With BEEF-vdW, we obtain for Sn1 Y2 Zn6 in P-3m1, no. 164 a DOS near E$_F$ (about ±0.2 eV) of 0.632 states/eV per atom.
With DD-PBE0, we obtain for Li3AgCl4 in R3m a computed bandgap energy of 6.05 eV.
With v2-sregTM, we obtain for Fe1 V2 Zn5 in C222, no. 21 (remark: doubtful) a net spin moment of 0.12 Bohr magnetons per atom.
Calculations on Hf4 N3 O1 in Cmmm, no. 65 with r²SCAN yield a D$_{calc}$ of 13.74 g/cm3, a mean NN distance of 2.227 Å, a lattice parameter a of 6.398 Å, a unit-cell parameter b of 9.070 Å, a unit cell dimension c of 3.215 Å and an average distance from the Hf site to its 6 nearest neighbors of 2.269 Å.
Calculations on KBa2TlI6 in R3 with PBEsol yield a computed bandgap energy of 3.83 eV.
With PBEsol, we obtain for ScZrSnN in P63mc a bulk elastic modulus of 134 GPa.
With RS-DDH, we obtain for Ba1 N2 Zr1 in P4/nmm, no. 129 a computed bandgap energy of 2.18 eV. Measurements on it find a band gap of 1.97 eV (polycrystal, optical absorption edge).
Calculations on Sr4PBiO in I4mm with LDA yield a computed bandgap energy of 1.05 eV.
With r²SCAN, we obtain for Sc4PdNi2Cu in R-3m (+3% shear strain between [0001] and [1-100]) a lowest zone-center optical phonon frequency (negative if imaginary) of 70.47 cm-1.
Calculations on O6 Pb1 Sr1 W1 in P312, no. 149 with optB86b-vdW yield a m$_h$* (harmonic average over directions) of 4.279 mₑ.
With PBEsol, we obtain for Li1 Na1 Rb2 Se2 in P-4m2, no. 115 (on the lattice of Rb2NaLiS2) a mean NN distance of 2.912 Å and an average distance from the Se site to its 4 nearest neighbors of 2.712 Å.
With HSEsol, we obtain for As2 Hg3 In3 P1 Se3 in Cm, no. 8 a m$_h$* (harmonic average over directions) of 0.105 mₑ and an energy of mixing ΔE$_{mix}$ (reference states: HgInAsSe and HgInPSe, both in space group R3m) of -0.230 meV per atom.